First-principles data

compound & space group & measured & theory & volume [Å³ per atom] \\
\hline
Pb3Mg4Na4 & Immm, no. 71 & - & DFT (r2SCAN) & 25.4 \\
Rh3Te8 & R-3, no. 148 & - & DFT (r2SCAN) & 25.0 \\
ZnSi2O5 & P2_1/c, no. 14 & - & DFT (r2SCAN) & 13.3 \\
bcc Cr & - & volume 11.99 Å³/atom (diffraction) & DFT (r2SCAN) & 13.0 \\
GaSiO2 & R-3m, no. 166 & - & DFT (r2SCAN) & 13.0 \\
ScNbSe4 & P1 & - & r2SCAN+rVV10 & 23.9 \\
PtAgSe2 & I4_1/amd, no. 141 & - & r2SCAN+rVV10 & 19.5 \\
RuBa3P3 & P1, no. 1 & - & DFT (r2SCAN) & 28.2 \\